First-principles data

Within DFT-PBE, defect chalcopyrite mercury thiogallate (uniaxial strain ∥ [001]: -1%) is found to have a computed lowest direct bandgap of 1.572 eV. When unstrained HgGa2S4 (thiogallate, I-4) is measured, the smallest direct gap is 2.84 eV (300 K, optical). Within revPBE, alpha-GeTe in R3m (+0.75% biaxial strain in the (0001) plane) is found to have a lowest zone-centre optic mode frequency (negative when imaginary) of 104.8 cm^-1. Within PBE+D3(BJ), TiAsCl in P3m1, trigonal (+3% equibiaxial strain in (0001), other strain components zero) is found to have a mean NN distance of 2.523 Å, a shortest bond length from Cl to its first coordination sphere of 2.589 Å and a largest Cl–ligand distance in the first coordination shell of 2.589 Å. w-boron nitride was studied in r²SCAN+D4, where its mean atomic volume equals 6 Å³/atom. When BN (F-43m) is measured, the volume is 5.91 Å³/atom (diffraction). SnPbSSe in R3m was studied in DFT (LDA), where its mean atomic volume equals 25 Å³/atom. Within DFT-PBE, aluminum nitride in P6<sub>3</sub>/mmc, hexagonal (starting model isostructural with NiAs) (remark: without LO-TO splitting) is found to have a highest Γ-point phonon frequency of 775 cm^-1. In the lab, AlN (F-43m) shows a highest zone-centre phonon of 646 cm⁻¹ (film, infrared spectroscopic ellipsometry). Within DFT-PBEsol, Sr2HfMnO6 in P4/mmm (remark: not the ground state) is found to have a density ρ of 6.758 g/cm3, a mean NN distance of 2.087 Å, a cell parameter a of 3.988 Å, a cell length c of 7.795 Å and a ⟨d<sub>NN</sub>⟩ (Hf site, 6-fold coordination) of 2.017 Å. ordered Ga<sub>0.5</sub>Al<sub>0.5</sub>N in Cm, monoclinic (-2.4% (100) biaxial strain) was studied in CHGNet 0.3.0 (machine-learned potential), where its mean atomic volume equals 11 Å³/atom. Mo<sub>3</sub>CrN<sub>4</sub> in C2/m, monoclinic was studied in DFT-PBEsol, where its E<sub>form</sub> equals -0.6 eV/atom. Pb<sub>3</sub>ZrTi<sub>2</sub>O<sub>9</sub> in Cmm2, orthorhombic was studied in DFT-PBEsol (remark: doubtful), where its CBM effective mass equals 1.04 m0. Within DFT-PBE, Li2CuS2 in I-4 is found to have an E<sub>form</sub> of -0.8 eV/atom. Cs<sub>2</sub>TlNiF<sub>6</sub> in Fm-3m, cubic (external pressure of 10 GPa) was studied in DFT (LDA), where its electronic density of states near the Fermi level (within about 0.2 eV) equals 0.157 states/eV per atom, its spin polarization near the Fermi level equals 99.42 % and its max. atomic spin moment m<sub>s</sub> equals 0.967 μ_B. ordered Rb<sub>0.5</sub>K<sub>0.5</sub>MgF<sub>3</sub> in Fm-3m, cubic was studied in SevenNet-l3i5 (machine-learned potential), where its polycrystalline longitudinal sound velocity equals 5.878 km/s, its v<sub>t</sub> (polycrystal) equals 3.462 km/s and its Debye temperature derived from elastic moduli equals 477.2 K. Within GW (G0W0 from PBEsol), ordered W<sub>0.5</sub>Mo<sub>0.5</sub>Se<sub>2</sub> in P-6m2, hexagonal (+2.4% shear deformation between [1-100] and [11-20]) is found to have a computed VBM–CBM gap of 1.1 eV. Experiment gives W0.5Mo0.5Se2 (monolayer, P63/mmc) an optical gap of 1.57 eV (monolayer, 300 K, photoluminescence). Within MS2, PtGe in F-43m (remark: doubtful: it includes the strain energy of another functional's geometry) is found to have a total energy with respect to the Pnma structure of 421.4 meV atom⁻¹. Within DFT-r2SCAN, akimotoite (magnesium metasilicate) in R-3, rhombohedral (remark: doubtful: it includes the strain energy of another functional's geometry) is found to have a total energy with respect to the C2/m structure of -145.1 meV atom⁻¹. beta-silicon nitride (uniaxial strain ∥ [0001]: +0.8%) was studied in DFT-PBE, where its cell parameter a equals 7.650 Å, its cell length c equals 2.949 Å, its density ρ equals 3.118 g/cm3, its mean NN distance equals 1.744 Å, its shortest bond length from Si to its first coordination sphere equals 1.742 Å and its largest Si–ligand distance in the first coordination shell equals 1.754 Å. In experiments on unstrained Si3N4 (β, P63/m), a = 7.595 Å and the density is 3200 kg/m³, or 3.2 g/cm³. Within GFN1-xTB (tight binding), SiGe7 in P-43m (-0.5% biaxial strain in the (001) plane) is found to have a mean atomic volume of 24 Å³/atom. Within DFT-PBE, a two-dimensional (2D) nanosheet of Cd<sub>2</sub>SbI (remark: doubtful) is found to have a CBM depth below vacuum of 3.9 eV. ordered K<sub>0.5</sub>Li<sub>0.5</sub>BiO<sub>3</sub> in R3m, rhombohedral was studied in DFT (LDA), where its computed VBM–CBM gap equals 0.0 eV. Within rigid-ion Morse (force field), cubic BTO in Pm-3m, cubic (+1.6% equibiaxial strain in (001), other strain components zero) is found to have a strain-induced change in total energy of 6.924 meV atom⁻¹ and an average in-plane stress (tensile positive) of 5.181 GPa. Within DFT-PBEsol, Sr<sub>2</sub>RuO<sub>2</sub>S<sub>2</sub> in Imm2, orthorhombic is found to have an E<sub>form</sub> of -1.6 eV/atom. Within HSE06@PBE, SrAl<sub>2</sub>HfO<sub>6</sub> in R32, rhombohedral (external pressure of 12 GPa) is found to have a computed lowest direct bandgap of 5.853 eV. LaGdCuO<sub>4</sub> in Cmcm, orthorhombic was studied in DFT-r2SCAN (remark: doubtful: it includes the strain energy of another functional's geometry), where its E<sub>form</sub> equals -2.9 eV/atom.